Calculated properties

GeLu7Nb7O32W (P2, #3) by DFT-r2SCAN => mean atomic volume 12.0 Å³ per atom
BiMg5Pd6 (P4/mmm, #123) by DFT-r2SCAN => mean atomic volume 16.6 Å³ per atom
CaLu2O4 (Pnma, #62) by DFT-r2SCAN => mean atomic volume 13.1 Å³ per atom; vs experimental value: volume = 13.29 Å³/atom (diffraction)
ReRh3W2 (Pmma, #51) by DFT-r2SCAN => mean atomic volume 14.4 Å³ per atom
IrO3Sr (Pnma, #62) by DFT-r2SCAN => mean atomic volume 13.6 Å³ per atom
CdGe2NiO6 (C2/c, #15) by DFT-r2SCAN => mean atomic volume 11.7 Å³ per atom
AlC8 (P6/mmm, #191) by DFT-r2SCAN => mean atomic volume 13.3 Å³ per atom
AlMgO6SiY (Ibca, #73) by DFT-r2SCAN => mean atomic volume 10.5 Å³ per atom
LuNa3P6S18Y2 (P1, #1) by r2SCAN+rVV10 => mean atomic volume 23.1 Å³ per atom
AgCd2InS4 (Cmmm, #65) by r2SCAN+rVV10 => mean atomic volume 19.8 Å³ per atom
GeN7Sc7 (P4/mmm, #123) by DFT-r2SCAN => mean atomic volume 12.1 Å³ per atom
GeSc2Se12Zr4 (C2/m, #12) by DFT-r2SCAN => mean atomic volume 26.3 Å³ per atom
CuCoO2 (C2/m) by DFT-r2SCAN => mean atomic volume 9.8 Å³ per atom; vs experimental value: CuCoO2 (R-3m): volume = 10.05 Å³/atom (diffraction)
Bi2CdSn (I-42d, #122) by r2SCAN+rVV10 => mean atomic volume 37.5 Å³ per atom
AlGdS24Sc22Te12 (Pm, #6) by r2SCAN+rVV10 => mean atomic volume 24.9 Å³ per atom
Ag24AuF48Sr7 (Cmm2, #35) by DFT-r2SCAN => mean atomic volume 16.9 Å³ per atom
CsAlO(TeO3) (Cmc21) by DFT-r2SCAN => mean atomic volume 18.6 Å³ per atom
CaHInOS3Zn (P-3m1, #164) by HSEsol => mean atomic volume 18.3 Å³ per atom
BeO4W (P6422, #181) by DFT-HSE06 => mean atomic volume 16.1 Å³ per atom
CoGe2Th (Cmcm, #63) by DFT-r2SCAN => mean atomic volume 18.4 Å³ per atom
In (Fm-3m, #225) by r2SCAN+rVV10 => mean atomic volume 25.6 Å³ per atom; vs experimental value: In (I4/mmm): volume = 26.02 Å³/atom (diffraction)
BiLaO4 (P2/c, #13) by DFT-r2SCAN => mean atomic volume 14.9 Å³ per atom
Hf3GaB3Sb2 (P321) by DFT-PBEsol => mean atomic volume 15.8 Å³ per atom
CsSb2Ta (I-42d, #122) by HSE06+D3 => mean atomic volume 42.6 Å³ per atom
CdZn4Be3Se8 (Cmm2) by DFT-r2SCAN => mean atomic volume 21.2 Å³ per atom
Sr2Rh3 (Cmce) by DFT-r2SCAN => mean atomic volume 22.5 Å³ per atom
BiO3Tl (R-3, #148) by r2SCAN+rVV10 => mean atomic volume 18.4 Å³ per atom
IrMg35 (P-6m2, #187) by DFT-r2SCAN => mean atomic volume 21.6 Å³ per atom
BeAl2SiO6 (Pna21) by DFT-r2SCAN => mean atomic volume 8.1 Å³ per atom
GeO5PbW (C2/m, #12) by DFT-r2SCAN => mean atomic volume 17.6 Å³ per atom
ZrO2 (R-3) by DFT-r2SCAN => mean atomic volume 12.7 Å³ per atom; vs experimental value: ZrO2 (P21/c): volume = 11.72 Å³/atom (diffraction)
AlCaN3Sn (Pmc21, #26) by DFT-HSE06 => mean atomic volume 14.1 Å³ per atom